{"compound": "WMoSe4", "space_group": "P-6m2", "system": "+2.4% biaxial strain in the (0001) plane", "method": "PBE+D3(BJ)", "calculated band-gap energy [eV]": 0.70, "observed": "Mo0.5W0.5Se2 (monolayer, P63/mmc): optical gap = 1.57 eV (monolayer, 300 K, photoluminescence)"}
{"compound": "monoclinic Ti₅NbC₃N₃", "space_group": "Cm, no. 8", "system": "uniaxial [100] strain of -2.4%", "method": "DFT-PBEsol", "average DOS within approximately ±0.4 eV of the Fermi level [states/eV per atom]": 0.330, "elastic strain energy [meV/atom]": 8.392, "stress along the uniaxial loading direction (positive for tension) [GPa]": -11.05}
{"compound": "tetragonal YB₄", "space_group": "P4/mbm, no. 127", "method": "DFT (LDA)", "formation energy [eV atom⁻¹]": -0.64, "observed": "formation enthalpy = -0.5425 eV/atom (UB4 type, 298 K, reaction calorimetry with Pt)"}
{"compound": "half-Heusler NbCoSb", "space_group": "F-43m", "system": "+2.4% biaxial strain in the (001) plane", "method": "DFT-PBEsol", "softest optical mode frequency at q = 0 (negative if unstable) [cm-1]": 172.1}
{"compound": "Zn2SiGeN4", "space_group": "Pc", "method": "DFT-PBEsol", "volume per atom [Å³/atom]": 10.8}
{"compound": "HfSiO4", "space_group": "P-6m2", "system": "-4.5% biaxial strain in the (0001) plane", "method": "DFT-PBEsol", "volume per atom [Å³/atom]": 22.0, "observed": "unstrained HfSiO4 (I41/amd): volume = 10.73 Å³/atom (diffraction)"}
{"compound": "rhombohedral ZnAl", "space_group": "R3̄m, no. 166", "method": "DFT-PBE", "theoretical density [g/cm³]": 4.822, "average nearest-neighbor distance [angstrom]": 2.818, "a-axis length [angstrom]": 2.818, "lattice constant c [angstrom]": 13.88, "minimum nearest-neighbour distance for Zn [angstrom]": 2.818}
{"compound": "tetragonal SnCdS₂", "space_group": "P4/mmm, no. 123", "method": "DFT-PBEsol", "remark": "doubtful", "mean Fermi velocity ⟨vF⟩ [10⁵ m/s]": 7.133}
{"compound": "trigonal Ga₂AlNAs₂", "space_group": "P3m1, no. 156", "method": "DFT-PBE", "theoretical density [g/cm³]": 4.810, "average nearest-neighbor distance [angstrom]": 2.222, "a-axis length [angstrom]": 3.753, "lattice constant c [angstrom]": 9.349, "avg. NN distance at the N site (4 neighbors) [angstrom]": 2.156}
{"compound": "orthorhombic MnNiH₄", "space_group": "Cmmm, no. 65", "method": "DFT-PBE", "net magnetization [Bohr magnetons per atom]": 0.55}
{"compound": "rhombohedral Cs₄InNbBr₁₂", "space_group": "R3̄m, no. 166", "method": "DFT-PBE", "remark": "doubtful", "effective mass of electrons [m_0]": 2.67}
{"compound": "cubic Ru₂Cu", "space_group": "Fm3̄m, no. 225", "system": "lattice fixed to that of Al₂Cu", "method": "DFT-PBEsol", "softest optical mode frequency at q = 0 (negative if unstable) [cm-1]": 13.45}
{"compound": "rhombohedral In₄AlP₂Sb₃", "space_group": "R3m, no. 160", "system": "ε_biax = +2.25% in the (0001) plane", "method": "DFT-PBEsol", "a-axis length [angstrom]": 4.466, "lattice constant c [angstrom]": 53.19, "theoretical density [g/cm³]": 4.953, "average nearest-neighbor distance [angstrom]": 2.665, "shortest center-to-vertex distance in the In coordination polyhedron [angstrom]": 2.539, "maximum first-shell bond length around indium [angstrom]": 2.806}
{"compound": "wurtzite GaN", "space_group": "P63mc", "system": "on the lattice of AlN", "method": "GW (G0W0@PBE)", "calculated minimum vertical band gap [eV]": 3.627, "observed": "unstrained GaN (wurtzite, P63mc): band gap = 3.44 eV (300 K)"}
{"compound": "orthorhombic Mg₂Co₃Ni₃C₂", "space_group": "Pmmm, no. 47", "method": "DFT-PBEsol", "volume per atom [Å³/atom]": 10.6}
{"compound": "TiSSe", "system": "atomically thin sheet", "method": "PW91", "work function [eV]": 5.53}
{"compound": "orthorhombic Mg₃Sn₂O₇", "space_group": "Cmc2₁, no. 36", "method": "DFT-PBEsol", "formation energy [eV atom⁻¹]": -2.25}
{"compound": "tetragonal Sr₃Ti₂HfO₉", "space_group": "P4/mmm, no. 123", "method": "DFT-PBE", "theoretical density [g/cm³]": 5.818, "average nearest-neighbor distance [angstrom]": 2.141, "a-axis length [angstrom]": 4.028, "lattice constant c [angstrom]": 11.98, "avg. NN distance at the Hf site (6 neighbors) [angstrom]": 2.046}
{"compound": "monoclinic MnFe₄Co₃", "space_group": "Pm, no. 6", "system": "uniaxial [001] strain of -1.5%", "method": "DFT-PBEsol", "volume per atom [Å³/atom]": 11.0}
{"compound": "trigonal Sn₃S₂Se₄", "space_group": "P3̄m1, no. 164", "system": "P3̄m1 ordered phase, 33% dissimilar pairs", "method": "hybrid DFT (HSE06)", "remark": "doubtful: it includes the strain energy of another functional's geometry", "energy relative to the P3m1 ordering [meV/atom]": 0.354}
{"compound": "rhombohedral FeCo₂MoO₆", "space_group": "R3, no. 146", "method": "PBE+U", "volume per atom [Å³/atom]": 10.7}
{"compound": "monoclinic Ni₂InSb", "space_group": "P2₁, no. 4", "method": "MACE-MPA-0 (machine-learned potential)", "remark": "doubtful: it relaxed to a cell whose proportions differ from the given one's by over 8%", "volume per atom [Å³/atom]": 16.8}
{"compound": "rhombohedral In₂GaAlO₆", "space_group": "R3, no. 146", "method": "PBE0@PBE", "calculated band-gap energy [eV]": 4.24}
{"compound": "tetragonal Pb₂ZrSnO₆", "space_group": "I4mm, no. 107", "method": "PW91", "effective mass of electrons [m_0]": 0.33}
{"compound": "trigonal Nb₅MoC₃N₃", "space_group": "P3m1, no. 156", "system": "ε_biax = -1.5% in the (0001) plane", "method": "DFT (r2SCAN)", "calculated band-gap energy [eV]": 0.00}
{"compound": "trigonal HfZrSe₄", "space_group": "P3̄m1, no. 164", "system": "ε_biax = +1% in the (0001) plane", "method": "PBE+D3(BJ)", "remark": "without LO-TO splitting", "highest phonon wavenumber at q = 0 (without LO–TO splitting) [cm-1]": 252}
{"compound": "rhombohedral ZnPtF₆", "space_group": "R3̄m, no. 166", "method": "DFT-PBEsol", "calculated band-gap energy [eV]": 2.48}
{"compound": "monoclinic Ga₃AlN₄", "space_group": "Pm, no. 6", "system": "at 15 GPa", "method": "MACE-MPA-0 (machine-learned potential)", "volume per atom [Å³/atom]": 10.6}
{"compound": "tetragonal CsNaOs₄O₁₂", "space_group": "I4̄m2, no. 119", "method": "DFT-PBE", "remark": "doubtful: it includes the strain energy of another functional's geometry", "formation energy [eV atom⁻¹]": -1.17}
{"compound": "rhombohedral GeSi₇", "space_group": "R3m, no. 160", "system": "ε_biax = -1.5% in the (0001) plane", "method": "DFT (LDA)", "strain along the (0001) plane normal [%]": 0.693}
{"compound": "CaMnO3", "space_group": "Pm-3m", "method": "DFT (r2SCAN)", "a-axis length [angstrom]": 3.727, "theoretical density [g/cm³]": 4.586, "average nearest-neighbor distance [angstrom]": 2.018, "shortest center-to-vertex distance in the Mn coordination polyhedron [angstrom]": 1.864, "maximum first-shell bond length around manganese [angstrom]": 1.864}
{"compound": "ZrCo6Ge6", "space_group": "P6/mmm", "system": "-1.6% biaxial strain in the (11-20) plane", "method": "DFT (LDA)", "strain along the (112̄0) plane normal [%]": 1.160}